{"compound": "monoclinic molybdic anhydride (MoO₃)", "space_group": "Cm", "method": "r²SCAN+D4", "volume [Å³/atom]": 16, "experiment": "MoO3 (Pnma): volume = 12.68 Å³/atom (diffraction)"}
{"compound": "monoclinic W₂Ba₃O₉", "space_group": "Cm", "system": "spin polarization neglected", "method": "r2SCAN", "volume [Å³/atom]": 14, "experiment": "W2Ba3O9 (R-3c): volume = 14.80 Å³/atom (diffraction)"}